First-principles data

NbTa₂Mo₆ (space group P-31m, #162) by PBEsol -> D(E) averaged from about 0.2 eV below to about 0.2 eV above E_F 0.490 states/eV per atom
KBrCl₂ (space group R-3m, #166) by PBEsol -> static dielectric constant 14
cubic inverse perovskite Ba₃SnN by optB88-vdW -> calculated bandgap energy 0.0 eV
TaRuC (space group P-62m) by HSE06 -> calculated bandgap energy 0.0 eV
TiPtGe (space group P6₃/mmc, #194) by r2SCAN+D3(BJ)+SOC -> cell volume per atom 15 A^3/atom
BaSrPtZn (space group R3m) by PBEsol -> D(E) averaged from about 0.2 eV below to about 0.2 eV above E_F 0.671 states/eV per atom, VRH shear modulus G 8.84 GPa, polycrystalline Young's modulus (Hill) 23.54 GPa, elastic stiffness coefficient c11 56.79 GPa, elastic stiffness coefficient c12 32.58 GPa, elastic stiffness coefficient c13 9.40 GPa
YAgSeS (space group P3m1, #156), 1/1 superlattice by LDA (remark: doubtful: it includes the strain energy of another functional's geometry) -> E_f -1.3 eV per atom
SrBi₂O₄ (space group C2/m, #12), uniaxial strain ∥ [001]: -2% by r2SCAN+rVV10 -> energy difference ΔE with respect to the unstrained lattice 0.693 meV per atom, applied uniaxial stress (σ > 0 for tension) -0.653 GPa
phenacite-type Ge₃N₄, [1-100]–[11-20] shear strain: +3.6% by PBEsol -> calculated bandgap energy 2.1 eV
InGaN2 (space group I-42d), +0.5% biaxial strain in the (001) plane by vdW-DF -> calculated bandgap energy 0.6 eV [measured: In0.5Ga0.5N (alloy, wurtzite, P63mc): band gap 1.75 eV (film, 295 K, optical absorption)]
KLi₂SbSe₂S₂ (space group Fmm2, #42) by r2SCAN -> E_f -1.0 eV per atom
GaTe (space group R-3m, #166) by LDA -> cell volume per atom 29 A^3/atom [measured: GaTe (C2/m): volume 29.94 Å³/atom (diffraction)]
LaYPdCu (space group Amm2, #38) by MACE-MPA-0 (machine-learned potential) -> E_f -0.5 eV per atom
Mo2CuC (space group P63/mmc) by SevenNet-l3i5 (machine-learned potential) -> compression modulus 193 GPa
BaPdCuGa (space group R3m), -3% biaxial strain in the (0001) plane by AM05 -> cell volume per atom 22 A^3/atom
TiSTe (space group P63mc) by SCAN+rVV10 -> E_f -1.2 eV per atom
Hf₂ZrTiO₈ (space group Cmm2, #35), (001)-plane biaxial strain: +2.4% by r2SCAN -> calculated bandgap energy 3.0 eV
BeZnSn₂As₄ (space group I-4, #82) by PBEsol -> compression modulus 64 GPa
MnCo₃ (space group Pm-3m, #221) by OFR2 -> calculated bandgap energy 0.0 eV
SnS₂ (space group R-3m, #166), (0001)-plane biaxial strain: -1.6% by r2SCAN+D3(BJ) -> lattice parameter a 3.601 Å, c lattice constant 54.21 Å, calculated density 4.489 g cm⁻³, average nearest-neighbor distance ⟨d_NN⟩ 2.553 Å, shortest Sn nearest-neighbour distance 2.553 Å, first-shell Sn bond distance (max.) 2.553 Å [measured: unstrained SnS2 (rhombohedral R-3m): a = 3.64, c = 53 Å; unstrained SnS2 (α): density 4.5 g/cm³]
AlSiP (space group P3m1, #156) by r2SCAN -> calculated bandgap energy 1.3 eV
Sr₂SCl₂ (space group R-3m, #166), same cell size and shape as Sr₂SBr₂ by vdW-DF-cx (remark: without LO-TO splitting) -> highest Γ-point phonon frequency 237 cm⁻¹
TaW₃ (space group Immm, #71) by PBEsol -> compression modulus 294 GPa
SrCa₂LaIr (space group P4/mmm, #123) by vdW-DF -> cell volume per atom 37 A^3/atom
KLa₂NbO₆ (space group C2/m, #12), (001)-plane biaxial strain: +1% by HSE06 (remark: without LO-TO splitting) -> highest Γ-point phonon frequency 809 cm⁻¹
CdGeBi₂ (space group I-42d, #122) by SevenNet-l3i5 (machine-learned potential) -> cell volume per atom 37 A^3/atom
Hf₂ZrSSe₅ (space group Cm, #8), (001) in-plane biaxial strain of +2%, no out-of-plane cell relaxation by r2SCAN+D3(BJ) -> energy difference ΔE with respect to the unstrained lattice 9.002 meV per atom, mean in-plane stress (negative in compression) 2.781 GPa
V₈Rh (space group I4/mmm, #139), uniaxial strain ∥ [001]: +1.2% by r2SCAN (remark: without LO-TO splitting) -> highest Γ-point phonon frequency 329 cm⁻¹
Ca₄N₂ClI (space group R-3m, #166) by r2SCANh+SOC -> cell volume per atom 21 A^3/atom
TiMo₂CN₂ (space group P3m1, #156) by PBEsol+DMFT -> largest persistent d-electron local moment in the paramagnet 0.166 μB, highest instantaneous on-site magnetic moment of the d electrons 1.688 μB, quasiparticle mass enhancement 1/Z 1.159
MgHg₄STe₄ (space group I-4m2, #119), under 3 GPa by PET-OMat-S (machine-learned potential) -> cell volume per atom 32 A^3/atom
GaAl₂BN₄ (space group P3m1, #156) by r2SCAN (remark: without LO-TO splitting) -> highest Γ-point phonon frequency 1113 cm⁻¹